Computed values

## SrMnBi2 [I-4m2]
PBE results
magnetic moment: 0.00 μB/atom

## ordered W0.625Mo0.375 [P2]
SevenNet-0 (machine-learned potential) results
formation energy: -0.02 eV/atom

## CoFe2Pt [Pmmm]
PBEsol results
magnetic moment: 1.81 μB/atom

## S2Se2SnZr [C2], +3% uniaxial strain along [010]
PBEsol results
remark: doubtful: it relaxed to a cell whose proportions differ from the given one's by over 8%
energy relative to the unstrained cell: 0.883 meV/atom
uniaxial stress, positive in tension: 0.345 GPa

## Ba3HfO9Zr2 [P-3m1]
PW91 results
calculated smallest direct gap: 3.404 eV

## WSe2, sheet
HSEsol results
ionization potential: 5.59 eV

## ordered Si0.5Ge0.5 [R3m], -3% biaxial strain in the (11-20) plane, other dimensions held
PBEsol results
energy relative to the unstrained cell: 26.43 meV/atom
mean in-plane stress, positive in tension: -6.884 GPa

## C6PbSi5 [P3m1]
MACE-MPA-0 (machine-learned potential) results
volume: 11.8 Å³/atom

## O18Rb2VW5 [Cmmm]
r2SCAN results
calculated gap between filled and empty bands at the mesh's k-points, which can be wider than the band gap (0 if under 0.1 eV): 0.00 eV

## Mn2PI [Cm], -3% uniaxial strain along [100], other dimensions held
HSE06 results
calculated smallest direct gap: 2.529 eV
largest spin moment on one atom: 4.248 μB

## GeO6PbZr2 [P4/mmm]
SevenNet-l3i5 (machine-learned potential) results
remark: without LO-TO splitting
highest zone-center phonon: 791 cm-1

## Al2Ga [P-3m1]
PBEsol results
lattice constant a: 2.864 Å
lattice constant c: 7.036 Å
density: 4.109 g/cm³
mean distance to the nearest neighbour: 2.852 Å
shortest distance from Ga to its first shell of neighbours: 2.864 Å
longest distance from Ga to its first shell of neighbours: 2.882 Å

## ordered Cd0.5Hg0.5S0.5Te0.5 [P3m1]
PBE results
shear modulus (Hill average): 12.12 GPa
Young's modulus (Hill average): 32.96 GPa
elastic constant C11: 55.20 GPa
elastic constant C12: 32.70 GPa
elastic constant C13: 26.72 GPa
elastic constant C33: 71.38 GPa

## AlAs2Ga2P [I-4m2]
LDA results
hole mass (harmonic mean over directions): 0.173 m_e

## Al3AsPSb [P3m1], -3% biaxial strain in the (0001) plane
r2SCAN results
volume: 23.0 Å³/atom

## C2NbV [R-3m]
LDA results
density of states within about 0.4 eV of the Fermi level: 0.467 states/eV per atom

## Cr3Fe3Sn2 [P-6m2]
vdW-DF-cx results
density of states within about 0.2 eV of the Fermi level: 0.720 states/eV per atom
spin polarisation near the Fermi level: 16.94 %
largest spin moment on one atom: 2.158 μB

## B-Nb2O5 [C2/c], +2% uniaxial strain along [010], other dimensions held
PBE results
electron effective mass: 1.13 m_e
lab value: Nb2O5 (α): electron mass 4 m_e (oxygen-deficient, n-type, Seebeck effect)

## CsLaO2 [P6_3/mmc], on the lattice of CsInO2
PBE results
electron effective mass: 0.48 m_e

## ordered Ga0.4Al0.6Sb [Imm2], -2.25% biaxial strain in the (100) plane
PBEsol results
volume: 28.2 Å³/atom

## NaBiSn2O6 [P4/mmm]
SevenNet-0+D3(BJ) (machine-learned potential) results
lowest optical phonon at the zone centre (negative if imaginary): -145.1 cm⁻¹

## GeMoSi3Ta [Amm2]
PBE results
volume: 14.6 Å³/atom

## CoF2 [P42/mnm]
HSE06 results
remark: not the ground state
largest spin moment on one atom: 2.798 μB
lab value: ordered moment 2.57 μB (for Co, at a low temperature)

## CNb3P3Ta [R3m]
LDA (VWN) results
calculated band gap: 0.00 eV

## Ga2IrPtSc4 [R-3m], -1.6% biaxial strain in the (0001) plane
PBE results
calculated band gap: 0.00 eV

## 4H-SZn, started as P63mc (form 2)
PBEsol results
formation energy: -0.81 eV/atom
lab value: SZn (phase not stated): formation enthalpy -205.98 kJ/mol (298.15 K)

## Bi3SbTe6 [Cm]
HSE06@PBE results
calculated band gap: 0.43 eV

## Al2InN4Y [Pmm2]
HSE06@PBE results
calculated band gap: 1.47 eV

## NiSiV [F-43m]
LDA results
density of states within about 0.2 eV of the Fermi level: 1.394 states/eV per atom
mean Fermi velocity: 1.461 10⁵ m/s
spin polarisation near the Fermi level: 69.96 %
largest spin moment on one atom: 0.604 μB

## BiSbSe3 [R3m], at 4 GPa
r2SCAN results
volume: 25.1 Å³/atom

## Al2NbO6Sr [R32]
PBEsol results
remark: doubtful: it includes the strain energy of another functional's geometry
formation energy: -2.70 eV/atom

## CaO4Se [Cmcm], on the lattice of CaSO4
r2SCAN results
calculated band gap: 4.75 eV